First-principles data

r²SCAN+D3 predicts that barium rhodium nitride (BaRhN) (P4/mmm) has a ρ_calc of 6.69 g/cm3, an energy relative to competing phases of -117 meV atom⁻¹ and a total density of states (TDOS) at E_F of 0.30 per eV per atom.
r²SCAN predicts that lithium indium fluoride (LiIn4F5) (I4/m) (remark: without LO-TO splitting) has a highest-frequency Γ mode without LO–TO splitting of 367 cm⁻¹.
r²SCAN predicts that zirconium tin telluride (ZrSnTe) (P4/nmm) has a ρ_calc of 7.61 g/cm3, an energy relative to competing phases of -31 meV atom⁻¹, a cohesive energy per atom of 4.52 eV/atom and a total density of states (TDOS) at E_F of 0.22 per eV per atom. Experiment gives ZrSnTe (P4/nmm) a density of 7.826 g/cm³ (tetragonal, calculated from X-ray cell).
HSE06+D3 gives Cd3IBr5 (P31m) a formation energy of -0.93 eV/atom.
r²SCAN, of the electrons alone, at long wavelengths gives HfHg3Te2F6 (P-3m1) a birefringence Δn of 0.328 and a refr. index of 2.247.
HSE predicts that zinc antimonide (ZnSb2) (Pna21) has a computed smallest valence-to-conduction band separation at the same k-point of 1.38 eV.
r²SCAN gives LiGe2N3 (Cmc21) a cell volume per atom of 11.0 A^3/atom.
r²SCAN with independent particles and G0W0's gap, at long wavelengths gives lanthanum magnesium tin hydride (LaMgSnH) (P-6m2) a static birefringence Δn (IPA) of 0.035 and a n(0) (IPA) of 4.23.
GGA-PBEsol gives KAcZr2O6 (Cm) a formation energy of -3.26 eV/atom.
r²SCAN predicts that intermetallic Rh5CdZnIn37 (P1) has an α_sol (flat surface) of 25 %, a −ε_1/ε_2 at 633 nm of 0.75, a 633 nm reflectivity of 74 %, a visible light transmission (VLT) at 10 nm film thickness of 15 %, a reflectance difference between polarizations at 633 nm of 4 points and a ratio of the second-largest to the largest principal plasma energy of 0.96.
r²SCAN predicts that intermetallic Li2Mg2Hg5Cd (P4/mmm) has a net magnetic moment μ of 0.00 μB/atom.
r²SCAN gives CuBe (P213) a cell volume per atom of 9.8 A^3/atom. Measurements on CuBe (Pm-3m) find a volume of 9.82 Å³/atom (diffraction).